Calculated properties

DFT (PBEsol) predicts that As2BaO8Pb2 (P1) (+1% (010) biaxial strain) has a hole mass (harmonic mean over directions) of 1.595 m_e, an energy relative to the unstrained cell of 0.819 meV/atom and a mean in-plane stress, positive in tension of 0.977 GPa.
PBE+D3(BJ) predicts that K2Li2TeSe3 (P3m1) (at 0.5 GPa) has a hole mass (harmonic mean over directions) of 0.993 m_e.
As measured, WS2 (single layer, P63/mmc) has a hole mass of 0.39 m_e (monolayer, film, 300 K, parabolic fit of ARPES bands). DFT (PBE) gives WS2 (tungsten disulfide) (P63/mmc) (+1.5% axial strain in the [1-100] direction) a hole mass (harmonic mean over directions) of 0.600 m_e.
MS2 gives AlAsBBi (R3m) a hole mass (harmonic mean over directions) of 0.118 m_e.
vdW-DF2 gives HfZrO4 (HZO) (Pmmn) (remark: doubtful) a hole mass (harmonic mean over directions) of 1.259 m_e.
DFT (r2SCAN) gives La2YLuO6 (Pm) (remark: doubtful) a hole mass (harmonic mean over directions) of 2.371 m_e.
DFT (r2SCAN) predicts that GeO6Si2 (C2) (remark: doubtful) has a hole mass (harmonic mean over directions) of 3.342 m_e.
PBE+D3(BJ) predicts that Hf2SSe5Zr (P3m1) (remark: doubtful: the gap is so narrow that the bands may be inverted) has a hole mass (harmonic mean over directions) of 0.248 m_e.